At the HISS+SOC level, CdHg2S3(100) surface (space group I-4m2) (film thickness 4.1 Å) shows a computed band gap of 2.7 eV. According to DFT (PBEsol), an yttrium dopant on a hafnium site in a sheet of HfTeSe4 (doped with 25% yttrium) has a computed widest gap near the Fermi level of 1.142 eV and a computed gap between filled and empty levels of 0.000 eV. According to r2SCAN meta-GGA, Na2TlAs(010) surface (space group P21/m) (film thickness 11.3 Å) has a surface energy of 0.4 J/m2. At the HSE06 hybrid DFT level, the (10-10) surface of MgZn2O3 (space group P-3m1) (10.4 Å film) shows a computed band gap of 1.3 eV. Experimentally, MgZn2O3 (alloy, P63mc) has a band gap of 3.99 eV (film, optical transmission). At the HISS level, a neutral Ta-on-V antisite in TaVFe4 (space group F-43m) (24-atom cell) shows a density of states within about 0.4 eV of the Fermi level of 0.316 states/eV per atom, a spin polarisation near the Fermi level of 56.99 %, a net spin moment of the cell of 40.3 μB and a largest spin moment on one atom of 2.876 μB. At the DFT (PBEsol) level, MnPd10(001) surface (space group C2/m) (film thickness 17.7 Å) shows a work function of 4.9 eV. According to HSE06 hybrid DFT, the (11-20) surface of CdGaSbSe (space group R3m) (19.4 Å film) has an ionization potential of 5.3 eV. According to PET-OMat-S (machine-learned potential), MgMnIn4Se8 (space group R3m) has an elastic constant C44 of 13.81 GPa, a highest zone-centre vibration of the computed cell of 253.3 cm⁻¹, a Poisson's ratio (Hill average) of 0.347, a longitudinal speed of sound in a polycrystal of 3.723 km/s, a transverse speed of sound in a polycrystal of 1.801 km/s and an elastic Debye temperature of 201.8 K. At the HSE06 hybrid DFT level, the (11-20) surface of TaCrGaC (space group P-3m1) (7.5 Å film) shows a magnetic moment of 0.8 μB/atom. According to rVV10, PbSnS2 (space group R-3m) (remark: doubtful: the k-points may have missed a band edge, or a crossing of bands) has a computed gap between filled and empty levels of 0.089 eV. According to r2SCAN meta-GGA, a cobalt dopant on a palladium site (14-fold site) in MgYPd5P2 (space group P4/mmm) (sublattice concentration 1/20) has a spin polarisation near the Fermi level of -2.79 %. According to DFT (PBEsol), a neutral missing strontium atom in Sr3BiO6 (space group R-3) (40-atom supercell, referenced to the pure elements) has a formation energy of 9.7 eV.